Bi2GaAsTe6 in P3m1, No. 156
functional: r²SCAN+rVV10
mean atomic volume: 32.6 Å3/atom

Si2As2O7 in Fdd2, No. 43
functional: r2SCAN meta-GGA
mean atomic volume: 16.3 Å3/atom

Se3S in P3121
functional: HSEsol
mean atomic volume: 26.6 Å3/atom

ScZnSb in P4/nmm
functional: r²SCAN+rVV10
mean atomic volume: 21.3 Å3/atom

D03-ordered Fe3Be
functional: r2SCAN meta-GGA
mean atomic volume: 10.9 Å3/atom

Cu3Ta7O19 in P-1
functional: r²SCAN+U
mean atomic volume: 11.8 Å3/atom

hafnium germanide (HfGe2) in Fddd, No. 70
functional: r2SCAN meta-GGA
mean atomic volume: 17.6 Å3/atom
measured: HfGe2 (Cmcm): volume 18.03 Å³/atom (diffraction)

Mn15WO32 in Fmmm
functional: r²SCAN+U
mean atomic volume: 9.5 Å3/atom

cubic BAs in F-43m, No. 216
functional: HSE06 hybrid DFT
mean atomic volume: 13.6 Å3/atom
measured: volume 13.63 Å³/atom (diffraction)

lanthanum tungsten oxide (La5W2O12) in C2/m, No. 12
functional: r²SCAN+U
mean atomic volume: 15.4 Å3/atom

Li3AgIn4Se4S4 in R3m, No. 160
functional: r²SCAN+rVV10
mean atomic volume: 20.1 Å3/atom

rhodium silicide (Rh2Si) in P-6, No. 174, spin polarisation off
functional: r2SCAN meta-GGA
mean atomic volume: 13.5 Å3/atom